Simulation summary

Fe6GeO8 (space group R-3) / r2SCAN+U / volume 11 Å³ per atom
alpha-quartz GeO2 (space group P3121) / r2SCAN+rVV10 / volume 13 Å³ per atom; vs experiment: volume = 13.53 Å³/atom (diffraction)
rhombohedral Zn2Mg3O4 (space group No. 166), no spin / DFT (r2SCAN) / volume 11 Å³ per atom
Heusler MnRh2Ge (space group No. 225) / DFT (r2SCAN) / volume 14 Å³ per atom
BaTa5Ni3 (space group Pbcm) / DFT (r2SCAN) / volume 20 Å³ per atom
monoclinic TaSiN3 (space group No. 7) / DFT (r2SCAN) / volume 12 Å³ per atom
orthorhombic ordered Sr0.6Ca0.4O (space group No. 71) / DFT (r2SCAN) / volume 16 Å³ per atom
monoclinic IrI2Br2 (space group No. 12) / r2SCAN+rVV10 / volume 34 Å³ per atom
hexagonal Rh3Fe2Nb (space group No. 189) / DFT (r2SCAN) / volume 14 Å³ per atom
rhombohedral Ni3CaSe4 (space group No. 166) / DFT (r2SCAN) / volume 20 Å³ per atom
orthorhombic TiGeRuO6 (space group No. 20) / DFT (r2SCAN) / volume 11 Å³ per atom
Ta2Cr4SiC4P (space group Pmma) / DFT (r2SCAN) / volume 11 Å³ per atom
FePdAs (space group I-4m2) / DFT (r2SCAN) / volume 16 Å³ per atom
chromium germanium carbide MAX phase (space group No. 194), no spin / DFT (r2SCAN) / volume 11 Å³ per atom
monoclinic Zn3O2Te (space group No. 6) / r2SCAN+rVV10 / volume 18 Å³ per atom
NiRuCl6 (space group R-3) / r2SCAN+U+rVV10 / volume 20 Å³ per atom
monoclinic NbAg2SbO6 (space group No. 12) / SCAN / volume 14 Å³ per atom
trigonal NbSnSe4 (space group No. 149) / r2SCAN+rVV10 / volume 25 Å³ per atom
trigonal V2TiO4 (space group No. 164) / r2SCAN+U / volume 12 Å³ per atom
monoclinic IrSr2SiSe6 (space group No. 4) / DFT (r2SCAN) / volume 26 Å³ per atom
InSbO3 (space group P-43m) / r2SCAN+rVV10 / volume 14 Å³ per atom
triclinic IrTiF5 (space group No. 2) / r2SCAN+U+rVV10 / volume 12 Å³ per atom
tetragonal Pd13Co2Ti3Hf2 (space group No. 123) / DFT (r2SCAN) / volume 15 Å³ per atom
CuSc2TaN4 (space group P63/mmc) / DFT (r2SCAN) / volume 13 Å³ per atom